DFT results

## tetragonal Cd₇STe₆ [No. 119]
Stillinger-Weber (force field) results
volume: 32.6 Å³/atom

## tetragonal Al₂Co₂Ir₂CuHf [No. 115], -3% (001) biaxial strain
r2SCAN meta-GGA results
strain normal to the (001) plane: 4.464 %

## tetragonal lithium thioantimonate [No. 139], at 1.5 gigapascals
HSE06 hybrid DFT results
calculated band gap: 0.00 eV

## orthorhombic CdPtLa₂Mg₄ [No. 38]
r2SCAN+SOC results
formation energy: -0.46 eV/atom

## rhombohedral BeNaKGeCl₆ [No. 146], -1% (0001) biaxial strain
GGA-PBEsol results
energy relative to the unstrained cell: 0.538 meV/atom
mean in-plane stress, positive in tension: -0.213 GPa
hole mass (harmonic mean over directions): 3.596 m_e

## orthorhombic Cr₂Se₂ClI [No. 25], +2% (001) biaxial strain
LDA+U results
largest spin moment on one atom: 3.125 μB

## TaMo4Se10 [P1]
rev-vdW-DF2 results
volume: 20.6 Å³/atom

## cubic NbSrF₆ [No. 225]
r2SCAN meta-GGA results
remark: doubtful: two programs disagree under PBEsol
refractive index at 193 nm: 1.727

## hexagonal PtCaO₃ [No. 182]
HSE06 hybrid DFT results
volume: 13.8 Å³/atom
experiment: PtCaO3 (Cmcm): volume = 11.40 Å³/atom (diffraction)

## monoclinic Cr₂SrO₅ [No. 11], using the SrV₂O₅ cell parameters
GGA-PBEsol results
bulk modulus: 67 GPa

## monoclinic Si₂H₂Cl₄ [No. 14]
HSE06+D3(BJ) results
calculated smallest direct gap: 5.785 eV

## ZrGe [P63/mmc]
r2SCAN meta-GGA results
density of states within about 0.2 eV of the Fermi level: 0.333 states/eV per atom
mean Fermi velocity: 4.935 10⁵ m/s

## orthorhombic diindium tritelluride [No. 44]
rVV10 results
formation energy: -0.27 eV/atom
experiment: In2Te3 (F-43m): formation enthalpy = -47 kcal/mol (298 K)

## tetragonal Mn₂PtSc₃ [No. 123]
MACE-MPA-0 (machine-learned potential) results
remark: without LO-TO splitting
highest zone-center phonon: 208 cm-1

## rhombohedral In₄GaAsP₄ [No. 160]
GGA-PBEsol results
hole mass (harmonic mean over directions): 0.096 m_e

## orthorhombic GaPd₂Ti₂Sb [No. 31]
PET-OMat-S (machine-learned potential) results
energy relative to the I-42d order: 8.873 meV/atom